Within DD-RSH-CAM, triclinic auric bromide in P1̄ is found to have a theoretical smallest direct gap of 2.291 eV.

orthorhombic Sc₂Ru₃Ga in Cmmm was studied in r²SCAN, where its resistivity at 300 K equals 18.0 μΩ cm.

BaSrBiTaO6 in Cm was studied in GGA-PBEsol (remark: without LO-TO splitting), where its highest zone-center phonon frequency equals 752 cm⁻¹.

Within r2SCAN+D3(BJ)-ATM, monoclinic BiGaO₃ in Cm is found to have a lowest optical phonon at the zone centre (negative if imaginary) of 85.45 cm⁻¹, a mean electronic relative permittivity of 5.118 and a long-wavelength refractive index (mean over directions) of 2.262.

V5Al in Cmmm (on the lattice of Nb5Al) was studied in WC, where its density of states within about 0.2 eV of the Fermi level equals 1.470 states/eV per atom.

Within r²SCAN, TaAl2 in P6/mmm is found to have a lowest optical phonon at the zone centre (negative if imaginary) of 118.8 cm⁻¹.

orthorhombic Al₃As₂Sb in Imm2 was studied in r2SCAN+D4, where its mean electron effective mass equals 0.33 electron masses.

Within r²SCAN, In4AlP5 in I-4m2 is found to have a volume of 24.6 Å³ per atom.

cubic FrCsAgInCl₆ in F4̄3m was studied in r2SCAN+D3(BJ), where its mean electron effective mass equals 0.30 electron masses.

Within optPBE-vdW, orthorhombic NiSi₂P₃ in Imm2 is found to have a density of states within about 0.2 eV of the Fermi level of 0.242 states/eV per atom.

monoclinic Y₄AsP₂Se in P2/m ((001) plane strained biaxially by +1.5%, remaining dimensions unchanged) was studied in r²SCAN, where its theoretical band gap equals 0.00 eV.

BaPAs in P21/m was studied in DFT-LDA (remark: doubtful: it includes the strain energy of another functional's geometry), where its formation energy equals -0.78 eV per atom.

Within SevenNet-0 (machine-learned potential), trigonal NbVW in P3̄m1 is found to have a volume of 16.0 Å³ per atom.

zinc-blende cadmium(II) selenide in F4̄3m was studied in PET-OMAD-S+D3(BJ) (machine-learned potential), where its mean lattice thermal conductivity at 300 K equals 7.110 W/(m K) and its mean lattice thermal conductivity at 300 K with a single isotope of each element equals 7.335 W/(m K). In the lab, CdSe (P63mc) shows a thermal conductivity of 9 W/(m K) (295 K).

trigonal InGaAl₄Sb₆ in P3m1 was studied in PET-MAD-S 1.6 (machine-learned potential), where its shear modulus (Hill average) equals 26.16 GPa, its Young's modulus (Hill average) equals 66.74 GPa, its elastic constant C11 equals 88.94 GPa, its elastic constant C12 equals 34.45 GPa, its elastic constant C13 equals 24.31 GPa and its elastic constant C33 equals 102.3 GPa.

MoIrGe in F-43m was studied in PET-MAD-S 1.6 (machine-learned potential) (remark: without LO-TO splitting), where its highest zone-center phonon frequency equals 225 cm⁻¹.

cubic Sr₂AuAs in Fm3̄m was studied in r²SCAN (remark: without LO-TO splitting), where its highest zone-center phonon frequency equals 127 cm⁻¹.

orthorhombic Rb₃K₃OS₂ in Fmm2 was studied in HSE, where its theoretical smallest direct gap equals 2.398 eV and its hole mass (harmonic mean over directions) equals 0.958 m_e.

cubic NaSrAs in F4̄3m was studied in TM, where its volume equals 30.5 Å³ per atom. In experiments on NaSrAs (P-62m), the volume is 27.04 Å³/atom (diffraction).

monoclinic lead(II) zirconate in P2₁/m (at 4 gigapascals) was studied in r²SCAN, where its static dielectric constant equals 28.3. Experimentally, PbZrO3 (Pbam) at ambient pressure has a static permittivity of 200.

tetragonal Mg₂Pd in I4/mmm (in the Ti₂Pd lattice) was studied in GGA-PBEsol, where its resistivity times mean free path, ρλ (in the basal plane) equals 8.592 10⁻¹⁶ Ω m² and its resistivity times mean free path, ρλ (along c) equals 12.18 10⁻¹⁶ Ω m².

tetragonal Ti₂Ge in I4/mcm (in the Hf₂Ge lattice) was studied in PET-MAD-S 1.6 (machine-learned potential), where its lowest optical phonon at the zone centre (negative if imaginary) equals 89.78 cm⁻¹.

Ba2Sr2P2O in I4/mmm (+2% biaxial strain in the (001) plane, other dimensions held) was studied in evGW0@r2SCAN, where its theoretical smallest direct gap equals 1.542 eV.

Within PET-MAD-S 1.6 (machine-learned potential), Sr2AlBiO6 in I4/m (remark: without LO-TO splitting) is found to have a highest zone-center phonon frequency of 740 cm⁻¹.

monoclinic KTlTeSe₄ in Cm (under biaxial strain of +2.4% in the (001) plane) was studied in GGA-PBEsol, where its theoretical smallest direct gap equals 0.664 eV.

Within GGA-PBEsol, tetragonal Sc₃TiZn₄ in P4/mmm is found to have a lowest optical phonon at the zone centre (negative if imaginary) of 86.27 cm⁻¹, a resistivity from phonons at 300 K (in the basal plane) of 40.42 μΩ cm, a resistivity from phonons at 300 K (along c) of 87.92 μΩ cm and an electrons' mean free path at 300 K of 3.171 nm.

Within HSE, orthorhombic Ca₂SnSe₂S in Imm2 ((001) plane strained biaxially by +2.25%, remaining dimensions unchanged) is found to have a theoretical band gap of 1.85 eV.

Within optB86b-vdW, orthorhombic CaLaGaSi in Amm2 is found to have a density of states within about 0.2 eV of the Fermi level of 0.482 states/eV per atom and a mean Fermi velocity of 3.043 10⁵ m/s.

Within GGA-PBEsol, rhombohedral CaIn₂PbCl₆ in R3 (remark: without LO-TO splitting) is found to have a highest zone-center phonon frequency of 242 cm⁻¹.

scheelite-type calcium molybdenum oxide in I4₁/a was studied in PET-MAD-S 1.6 (machine-learned potential), where its mean lattice thermal conductivity at 300 K equals 3.347 W/(m K), its lattice thermal conductivity across the c axis at 300 K equals 3.561 W/(m K), its lattice thermal conductivity along the c axis at 300 K equals 2.920 W/(m K) and its mean lattice thermal conductivity at 300 K with a single isotope of each element equals 3.388 W/(m K). Experimentally, it has a thermal conductivity of 3.97 W/(m K) (298 K), a thermal conductivity of 3.95 W/(m K) (in the basal plane, 295 K, quoted from Flournoy and Brixner 1965) and a thermal conductivity of 3.8 W/(m K) (tetragonal, along c, 300 K).

BaAg4Sb2 in R-3m was studied in r²SCAN, where its theoretical band gap equals 0.00 eV.

Within HSE06+D3, PdSe2Br2Cl4 in P-1 (at 2 GPa) (remark: doubtful: it relaxed to a cell whose proportions differ from the given one's by over 8%) is found to have a lowest optical phonon at the zone centre (negative if imaginary) of 41.92 cm⁻¹.